Simulation summary

When tetragonal Pd-In compound PdIn3 [I4/mmm] is calculated with optB88-vdW (remark: doubtful: it includes the strain energy of another functional's geometry), the formation enthalpy is -0.05 eV/atom.
We ran AM05 on KMgScN2 [P-4m2] (+2.4% uniaxial strain along [001], other dimensions held) and found that its strain energy is 2.439 meV/atom and its uniaxial stress (+ tensile, − compressive) is 1.662 GPa.
We ran PBE+D3(BJ) on InGa3TeSe3 [P3m1] and found that its bulk elastic modulus is 28 GPa.
When Zn4SeTe3 [P4mm] is calculated with rev-vdW-DF2, the orientationally averaged effective hole mass (harmonic average) is 0.260 m_e.
When an atomically thin sheet of InTe (indium monotelluride) is calculated with PBE, the calculated Eg (direct) is 1.345 eV.
We ran PET-OMat-S (machine-learned potential) on rhombohedral NiAgAsI [R3m] and found that its formation enthalpy is 0.02 eV/atom.
When trigonal Zr2SnCGe2 [P3m1] is calculated with LDA, the lowest optical phonon frequency at Γ (imaginary shown as negative) is -86.90 cm^-1.
When hexagonal CdS (cadmium sulfide) [P63mc] (with the lattice vectors of CdSe) is calculated with LDA, the electron band mass is 0.08 m_e. In the lab, unstrained CdS (wurtzite, P63mc) shows an electron mass of 0.21 m_e (300 K).
We ran PBE on hexagonal tantalum vanadium nitride Ta4VN5 [P-6m2] and found that its calculated band gap Eg is 0.00 eV.
We ran GFN1-xTB (tight binding) on rhombohedral Ga5P2As2Sb [R3m] (-1.5% isotropic strain within the (0001) plane) and found that its volume per atom is 23.8 A^3/atom.
We ran PET-OMAD-S (machine-learned potential) on an atomically thin sheet of W2SeTe3 (biaxial strain ε∥ = +1.5%) and found that its strain energy is 5.878 meV/atom and its avg. in-plane σ2D (tension > 0) is 1.752 N/m.
When rhombohedral Al2S3 (aluminum sulfide) [R-3c] (+1% isotropic strain within the (0001) plane) is calculated with PBE, the calculated Eg (direct) is 2.800 eV. In experiments on unstrained Al2S3 (P61), the band gap is 4.1 eV.
When hexagonal Li-In compound LiIn7 [P-6m2] is calculated with PBEsol, the volumetric mass density is 6.889 g/cc, the cell length a is 3.263 Å, the c is 21.19 Å and the mean In-site bond distance (CN = 12) is 3.278 Å.
We ran PET-OMat-S (machine-learned potential) on hexagonal cesium titanium bromide CsTiBr3 [P63/mmc] (+3% isotropic strain within the (0001) plane) and found that its volume per atom is 35.0 A^3/atom. Experiment gives unstrained CsTiBr3 (P63/mmc) a volume of 32.27 Å³/atom (diffraction).
We ran PET-MAD-S 1.6 (machine-learned potential) on beta-tin nitride [P63/m] and found that its lowest optical phonon frequency at Γ (imaginary shown as negative) is 42.55 cm^-1.
When W3VS7Se [P3m1] is calculated with PBE+rVV10L, the density of states within about 0.4 eV of the Fermi energy is 0.177 states/eV per atom, the near-EF spin polarization is -22.70 % and the maximum atom-resolved spin moment is 0.693 Bohr magnetons.
When Mg2Zn3O5 [R3m] (at 2 GPa) is calculated with PBE, the relative volume change is -1.555 %.
We ran PBE on a sheet of TiSnSe4 and found that its work function Φ is 5.77 eV.
We ran LDA on rhombohedral V2CSi [R-3m] (+2.25% isotropic strain within the (0001) plane) and found that its avg. Fermi velocity vF is 2.957 10⁵ m/s.
We ran r2SCAN+D3(BJ) on trigonal molybdenum tin silicide MoSnSi [P3212] (-3% (0001) biaxial strain, out-of-plane dimension fixed) and found that its strain energy is 39.91 meV/atom and its half-trace of the in-plane stress tensor (compression negative) is -14.37 GPa.
We ran r2SCAN on alpha-Sn [Fd-3m] (remark: without LO-TO splitting) and found that its highest phonon wavenumber at q = 0 (without LO–TO splitting) is 190 cm^-1. Experiment gives Sn (diamond cubic (alpha-Sn), Fd-3m) a highest zone-centre phonon of 198 cm⁻¹ (film, 300 K, Raman spectroscopy).
When Zn4SSe2Te [P3m1] is calculated with r2SCAN, the volume per atom is 23.3 A^3/atom.
When monoclinic Sc2GeSiO7 [C2/m] (ordering with C2/m symmetry, 0% of pairs unlike) is calculated with PBE0, the calculated band gap Eg is 7.15 eV.
When Hg3Li [P63/mmc] (on the lattice of Hg3Ga) is calculated with LDA, the density of states within about 0.2 eV of the Fermi energy is 0.266 states/eV per atom.